According to SCAN, In4(P2S6)3 [P21/c, no. 14] has a lattice constant a of 7.016 Å, a length of lattice vector b of 10.577 Å, a lattice parameter c of 18.334 Å and a unit-cell angle β of 106.94 °.

At the revPBE level, NaVSi2O6 pyroxene shows a lattice constant a of 9.861 Å, a length of lattice vector b of 8.872 Å, a lattice parameter c of 5.394 Å and a unit-cell angle β of 106.72 °. Experiment gives it a = 9.634, b = 8.741, c = 5.296 Å (on the paper's own axes).

According to optB86b-vdW, ferroelectric LiNbO3 [R3c, no. 161] has a lattice constant a of 5.146 Å and a lattice parameter c of 13.900 Å. In experiments on LiNbO3 (R3c), a = 5.148, c = 13.848 Å (powder XRD).

At the vdW-DF-cx level, alpha-CuSCN shows a lattice constant a of 6.543 Å, a length of lattice vector b of 10.984 Å and a lattice parameter c of 7.093 Å. In the lab, it shows a = 6.662, b = 10.994, c = 7.224 Å (diffraction, on the paper's own axes).